We ran DFT-PBEsol on GdIn (space group No. 221) and found that its volume is 26.2 Å³ per atom. When it is measured, the volume is 28.09 Å³/atom (diffraction).
When PbSn (space group No. 123) is calculated with r²SCAN+rVV10, the formation energy is 0.14 eV per atom.
We ran MS2 on ordered Ge0.5Si0.5O2 (space group No. 82) (ε_[100] = -3%, uniaxial) and found that its computed smallest direct gap is 5.121 eV.
We ran PET-OMat-S (machine-learned potential) on Pb7S4Se3 (space group R3m) and found that its formation energy is -0.56 eV per atom.
When ordered MnGa0.5Al0.5Sn (space group No. 99) (non-spin-polarized) is calculated with LAK, the density of states within about 0.4 eV of the Fermi level is 0.709 states/eV per atom.
When Pb3Ge7C2 (space group Cm) is calculated with PET-OMAD-S (machine-learned potential), the formation energy is 0.55 eV per atom.
We ran DFT-PBE on fcc Cu and found that its volume is 12.1 Å³ per atom. As measured, Cu (Fm-3m) has a volume of 11.81 Å³/atom (diffraction).
When PdTiGe (space group No. 129) is calculated with SevenNet-l3i5 (machine-learned potential) (remark: without LO-TO splitting), the highest zone-center phonon frequency is 249 cm⁻¹.
When Hg2AsI (space group No. 160) (in the Cd2AsI lattice) is calculated with PBEsol+D3, the density of states within about 0.2 eV of the Fermi level is 0.089 states/eV per atom.
When V6PN2 (space group No. 149) is calculated with PET-OMAD-S (machine-learned potential), the formation energy is -0.81 eV per atom.
We ran PET-MAD-S 1.6 (machine-learned potential) on HfTaCSi (space group R3m) (+2.4% biaxial strain in the (0001) plane) and found that its volume is 14.9 Å³ per atom.
We ran DFT-PBE on Ti (space group No. 191) (remark: doubtful: it includes the strain energy of another functional's geometry) and found that its energy relative to the hcp structure is -5.40 meV/atom.
When BiAsO4 (space group No. 82) is calculated with DFT-HSE06, the computed band gap is 4.58 eV.
When HfTaNbC3 (space group No. 164) (P-3m1-ordered, unlike-pair fraction 0%) is calculated with PET-OMat-S (machine-learned potential), the energy relative to the P3m1 order is 12.27 meV/atom.
When Td-WTe2 (ε_[010] = +1%, uniaxial) is calculated with PBE+D3(BJ), the density of states within about 0.4 eV of the Fermi level is 0.305 states/eV per atom, the energy relative to the unstrained cell is 1.070 meV/atom and the uniaxial stress, positive in tension is 1.413 GPa.
When cubic perovskite BaMoO3 (space group No. 221) (+1% (110) biaxial strain) is calculated with vdW-DF-C09 (remark: doubtful: the k-mesh, or the interpolation on it, may be too coarse), the density of states within about 0.2 eV of the Fermi level is 0.383 states/eV per atom.
We ran DFT (LDA) on Ga2AlP3 (space group No. 156) (remark: without LO-TO splitting) and found that its highest zone-center phonon frequency is 445 cm⁻¹.
When ZrTaSiN (space group R3m) is calculated with DFT-PBE, the formation energy is -0.82 eV per atom.
When SrRuO3 (space group No. 140) is calculated with DFT-r2SCAN, the formation energy is -2.08 eV per atom.
When CdPSe3 (space group No. 148) (+2% (0001) biaxial strain) is calculated with r²SCAN+D3(BJ), the computed band gap is 1.44 eV. In experiments on unstrained CdPSe3 (rhombohedral, R-3), the band gap is 2.28 eV.
When Ga2AlNSb2 (space group No. 119) is calculated with DFT-r2SCAN (remark: doubtful: it includes the strain energy of another functional's geometry), the formation energy is 0.09 eV per atom.
When 2H-AuAlO2 (space group P63/mmc) is calculated with DFT-PBE, the density is 9.264 g/cm³, the mean distance to the nearest neighbour is 1.989 Å, the lattice constant a is 2.932 Å, the lattice constant c is 12.32 Å and the mean distance from the Al site to its 6 nearest neighbours is 1.941 Å.
When MnAl2Te4 (space group Fmm2) (-2.4% biaxial strain in the (001) plane) is calculated with DFT-PBEsol, the volume is 29.4 Å³ per atom.
When ordered Ta0.25Nb0.75N (space group No. 187) is calculated with PET-OMAD-S (machine-learned potential), the bulk modulus is 301 GPa.